According to HSE12, HfTiAsSb (P3m1) (P3m1 chemical order, 25% hetero-pairs) has a calculated band gap of 0.00 eV.

According to vdW-DF, Zn4Bi2O (I4/mmm) has a calculated band gap of 0.00 eV.

At the PBE0 level, WCl3Br (C2/m) (at 2 GPa) shows a calculated band gap of 1.65 eV.

According to PBEsol, TaO (I-4m2) has a calculated band gap of 0.00 eV.

According to HSE06, Al3Ga3S6TeSe2 (Cm) (biaxially strained by +3% in the (001) plane) has a calculated band gap of 1.53 eV.

At the PBEsol+DMFT level, Zr3Fe2Cu (P4/mmm) shows a calculated band gap of 0.00 eV.

At the r2SCAN level, Ba4TiRu3O12 (R-3m) (pressure: 7.5 GPa) shows a calculated band gap of 0.00 eV.

At the HSE06 level, Pb3MoO6 (C2/m) (cell parameters taken from Ca3MoO6) shows a calculated band gap of 0.75 eV.

According to DD-RSH-CAM, CuAl3As2S2 (P-4m2) (cell parameters taken from CuAl3As2Se2) has a calculated band gap of 2.19 eV.

At the PBEsol level, In3Ga3P5As (P3m1) (under uniaxial strain of +2% in the [1-100] direction) shows a calculated band gap of 0.45 eV.

At the r2SCAN+rVV10 level, Hf2AlO (P6_3/mmc) shows a calculated band gap of 0.00 eV.

At the HSE06 level, NiGaF5 (Immm) (on the lattice of ZnGaF5) shows a calculated band gap of 5.45 eV.

At the HSE06 level, Ru4ZnGa5 (P4/mmm) shows a calculated band gap of 0.00 eV.

At the WC level, In4AlAs4Sb (Imm2) shows a calculated band gap of 0.00 eV.

According to HSE06, Ti2AlC (R3m) (cell parameters taken from Ti2GaC) has a calculated band gap of 0.00 eV. In experiments on unstrained Ti2AlC (MAX phase, P63/mmc), the band gap is 0 eV (a metal, no gap).

At the optB88-vdW level, HfSn3S7Te (P3m1) shows a calculated band gap of 0.00 eV.

At the HSE06 level, strontium hexafluoroplumbate (R-3) (cell parameters taken from SrSnF6) shows a calculated band gap of 5.97 eV.

At the DD-RSH-CAM level, nitrogen (R-3c) (sheared by +3.6% between the [1-100] and [11-20] axes) shows a calculated band gap of 14.92 eV. As measured, N2 (Pa-3) has an optical gap of 8.5 eV (film, 6 K, VUV absorption).

At the HSE06 level, C5Cl3MnO5Sn (P2_1/c) (biaxially strained by +2% in the (001) plane) shows a calculated band gap of 4.68 eV.

According to PBEsol, KPdF3 (Pm-3m) has a calculated band gap of 0.00 eV.

At the r2SCAN+rVV10 level, HAlS2 (Pmn21) shows a calculated band gap of 2.16 eV.

At the LDA level, Ti4CrMoCo2 (P4/mmm) shows a calculated band gap of 0.00 eV.

At the PBEsol+SOC level, SrIr2B2 (Fddd) shows a calculated band gap of 0.00 eV.

At the HSE06+D3 level, PbH3Br (Cmc2_1) (pressure: 5 GPa) shows a calculated band gap of 3.81 eV.

At the revTPSS level, Pb3Ti2SnO9 (Cm) (under uniaxial strain of -4.5% in the [001] direction) shows a calculated band gap of 2.29 eV.

At the MVS level, Sr2Pd3ZnGa4 (P-4m2) shows a calculated band gap of 0.00 eV.

At the HSE03 level, C11b niobium disilicide (sheared by +4.5% between the [100] and [001] axes) shows a calculated band gap of 0.00 eV. In the lab, unstrained NbSi2 (phase not stated) shows a band gap of 0 eV (metallic, no gap).

According to PBEsol+DMFT, RuCo4Al5 (P4/mmm) has a calculated band gap of 0.00 eV.

According to r2SCAN, CrTi2Te4 (C2/m) (up-up-down spin configuration) has a calculated band gap of 0.00 eV.

At the r2SCAN level, ScTi2NiO6 (R3) shows a calculated band gap of 0.00 eV.

At the MN15-L level, RbAgF6 (R-3) shows a calculated band gap of 2.62 eV.

According to PBEsol, CrPt4AuP (P4/mmm) has a calculated band gap of 0.00 eV.